formula & space group & case & method & remark & result & experiment \\
\hline
ZnMg$_2$O$_3$ & Immm, No. 71 & - & r2SCAN+D3(BJ) & - & volume per atom 9.3 Å³ per atom & - \\
Rh$_3$TaTi$_2$ & P4/mmm, No. 123 & - & DFT (LDA) & doubtful: it includes the strain energy of another functional's geometry & formation energy per atom -0.65 eV atom⁻¹ & - \\
ZnLi$_2$ & Cmcm, No. 63 & - & DFT-HSE06 & - & formation energy per atom -0.12 eV atom⁻¹ & - \\
BaCaIn2Al2Te8 & P422 & -1% biaxial strain in the (001) plane & DFT-PBEsol & - & ΔE vs. the undeformed cell 1.130 meV atom⁻¹; average in-plane stress (tensile positive) -0.546 GPa & - \\
Mg$_2$Ti$_3$ & R$\bar{3}$m, No. 166 & (0001)-plane biaxial strain: -0.8% & EAM (force field) & - & ΔE vs. the undeformed cell 1.697 meV atom⁻¹; average in-plane stress (tensile positive) -1.788 GPa & - \\
Cu$_2$GeS$_2$Se & Imm2, No. 44 & - & DFT-HSE06 & doubtful & computed band-gap energy 0.75 eV & - \\
PbZrBa$_2$O$_6$ & Fm$\bar{3}$m, No. 225 & uniaxial strain ∥ [111]: +0.5% & DFT-r2SCAN & - & static dielectric constant κ 37.7 & - \\
Hg$_3$CdSSe$_3$ & Pm, No. 6 & - & DFT-PBEsol & - & bulk modulus 53 GPa & - \\
SrMgAg2 & R-3m & - & HISS & - & computed band-gap energy 0.00 eV & - \\
silicon (Si) & C2/m, No. 12 & (001)-plane biaxial strain: +3% & DFT-PBEsol & - & volume per atom 21.6 Å³ per atom & unstrained Si (Fd-3m): volume 20.02 Å³/atom (300 K, diffraction) \\
AlGaO$_3$ & R3m, No. 160 & at 1.5 GPa & r2SCAN+D3(BJ) & - & lowest q = 0 optical phonon frequency ν$_{opt}$ (minus sign if imaginary) 149.7 cm⁻¹; mean phonon thermal conductivity κ$_{ph}$ at a temperature of 300 K 6.618 W m⁻¹ K⁻¹; κ$_{lat}$ ⊥ c at room temperature 6.281 W m⁻¹ K⁻¹; lattice thermal conductivity parallel to c (300 K) 7.292 W m⁻¹ K⁻¹; isotropic average of the lattice thermal conductivity tensor at room temperature in the absence of isotopic disorder 6.638 W m⁻¹ K⁻¹ & - \\
Mo$_4$S$_7$Se & Cm, No. 8 & - & optPBE-vdW & - & computed band-gap energy 0.91 eV & - \\
Rb$_2$TeS$_2$ & Cmc2$_1$, No. 36 & (001)-plane biaxial strain: +3% & B3PW91 & - & computed minimum direct band gap 2.355 eV & - \\
PtCo & Pmma, No. 51 & - & PBEsol+SOC & not the ground state & magnetic moment 0.00 μB/atom & PtCo (tetragonal, P4/mmm): saturation moment per atom 1.18 μB (low temperature) \\
PtSSe & C2/m, No. 12 & under biaxial strain of +2.4% in the (100) plane, other dimensions fixed & rVV10 & without LO-TO splitting & highest Γ-point phonon frequency 297 cm⁻¹ & - \\
SnCaAg$_2$S$_4$ & I$\bar{4}$2m, No. 121 & - & MS0 & - & volume per atom 25.9 Å³ per atom & - \\